DFT results

Co<sub>4</sub>PtAl<sub>5</sub> (space group P4/mmm), under biaxial strain of -1.6% in the (001) plane
functional: SevenNet-l3i5 (machine-learned potential)
strain energy per atom: 3.417 meV per atom
average in-plane stress (tensile positive): -2.796 GPa

Cs<sub>2</sub>K<sub>2</sub>HfSe<sub>4</sub> (space group C222)
functional: LDA
V/N: 42.6 Å³ per atom

SrCuSF (space group P4/nmm), -3.6% uniaxial strain along [001]
functional: HSE06
calculated direct band gap: 2.938 eV
median energy of optical excitations: 7.742 eV
strain energy per atom: 5.019 meV per atom
uniaxial stress σ (positive in tension): -2.319 GPa
experiment: unstrained SrCuSF (P4/nmm): band gap 3.1 eV

Bi<sub>3</sub>GaS<sub>3</sub>Te<sub>3</sub> (space group Pm), (001) in-plane biaxial strain of +2.4%, no out-of-plane cell relaxation
functional: r²SCAN+rVV10
threshold energy for strong absorption (10 per micrometer): 1.824 eV
optical reflectivity at a wavelength of 589 nm: 46.18 %
589 nm refractive index: 4.958
k at 589 nm: 1.162
193 nm refractive index: 0.963
k at 193 nm: 1.495

Hf4GaO8 (space group F-43m), -1% biaxial strain in the (001) plane
functional: CHGNet 0.3.0 (machine-learned potential)
strain energy per atom: 0.359 meV per atom
average in-plane stress (tensile positive): -0.401 GPa

NbCo2Pb (space group Fm-3m)
functional: PBEsol
min. optical phonon freq. at Γ (imag. as negative): 88.78 cm-1
optical reflectivity at a wavelength of 589 nm: 55.39 %
589 nm refractive index: 4.655
k at 589 nm: 3.124
193 nm refractive index: 1.649

LaCoIn<sub>6</sub> (space group P4/mmm)
functional: HSE03
DOS within ~0.2 eV of E<sub>F</sub>: 0.344 states/eV per atom
shear modulus (VRH average): 28.07 GPa
Young's modulus E in the Hill approximation: 73.56 GPa
elastic modulus C<sub>11</sub>: 97.15 GPa
elastic modulus C<sub>12</sub>: 54.08 GPa
elastic modulus C<sub>13</sub>: 47.21 GPa

SnSi<sub>7</sub>C<sub>3</sub>Ge<sub>5</sub> (space group R3m)
functional: GFN1-xTB (tight binding)
DOS within ~0.4 eV of E<sub>F</sub>: 0.110 states/eV per atom

UOsB<sub>4</sub> (space group Cmmm)
functional: r2SCAN
remark: doubtful: the cells may be in different spin or electronic states, so their differences needn't come from the stated change
enthalpy of formation: -0.50 eV atom⁻¹

MgScTi<sub>4</sub>Co<sub>6</sub> (space group I4/mmm)
functional: MS0
total magnetic moment per atom: 0.28 Bohr magnetons per atom

HgGaCl<sub>4</sub> (space group P-1), 2 GPa
functional: HSE06+D3
maximum first-shell bond length around gallium: 2.241 Å
relative volume variation: -14.37 %

ordered PbHg<sub>1.5</sub>Zn<sub>0.5</sub>S<sub>3</sub> (space group P3m1)
functional: HSE06
V/N: 27.9 Å³ per atom

NbCu<sub>3</sub> (space group Pm-3m), lattice fixed to that of NbRu<sub>3</sub>
functional: PBEsol
remark: doubtful
total magnetic moment per atom: 0.39 Bohr magnetons per atom

Ne (space group Fm-3m)
functional: LDA
m<sub>e</sub>*: 0.77 m0
experiment: Ne (solid, Fm-3m): electron mass 0.5 m_e (from Wannier series of Xe impurity, impurity exciton spectra)

C<sub>20</sub>H<sub>20</sub>AsF<sub>6</sub>O<sub>4</sub>S<sub>12</sub> (space group P-1), 2 GPa
functional: HSE06+D3(BJ)
calculated energy band gap: 0.00 eV

Cu12InSn2 (space group I4/m)
functional: PBEsol
enthalpy of formation: 0.01 eV atom⁻¹